Computed values

With r²SCAN+rVV10, we obtain for monoclinic Pu2CaRbCl8 in P2/m a cell volume per atom of 31 Å³/atom.

With r²SCAN+rVV10, we obtain for triclinic C6H16Cl6N4O4Re in P-1 a cell volume per atom of 11 Å³/atom. When it is measured, the volume is 11.73 Å³/atom (100 K, diffraction).

With r²SCAN+rVV10, we obtain for orthorhombic ZnLuRbTe2S in Cmcm a cell volume per atom of 29 Å³/atom.

With DFT (r2SCAN), we obtain for monoclinic Ag5Rh2Ba12 in C2/m a cell volume per atom of 44 Å³/atom.

With DFT (r2SCAN), we obtain for Ti2NbAl3 in Cmmm a cell volume per atom of 16 Å³/atom.

With DFT (r2SCAN), we obtain for tetragonal ZnCaAsF in P4/nmm a cell volume per atom of 17 Å³/atom.

With r²SCAN+U+rVV10, we obtain for triclinic CoRbSeCl6 in P1 a cell volume per atom of 28 Å³/atom.

Calculations on Hf2Ni9Zn in P4/mmm with DFT (r2SCAN) yield a cell volume per atom of 12 Å³/atom.

With DFT (r2SCAN), we obtain for orthorhombic Ga2Au7Ag2 in Immm a cell volume per atom of 18 Å³/atom.

With DFT (r2SCAN), we obtain for orthorhombic ZnCoSc in Imma a cell volume per atom of 15 Å³/atom.

With DFT (r2SCAN), we obtain for cubic BiNb6Ta in Pm-3 a cell volume per atom of 19 Å³/atom.

Calculations on cubic PaBiBa2O6 in Fm-3m with DFT (r2SCAN) yield a cell volume per atom of 18 Å³/atom.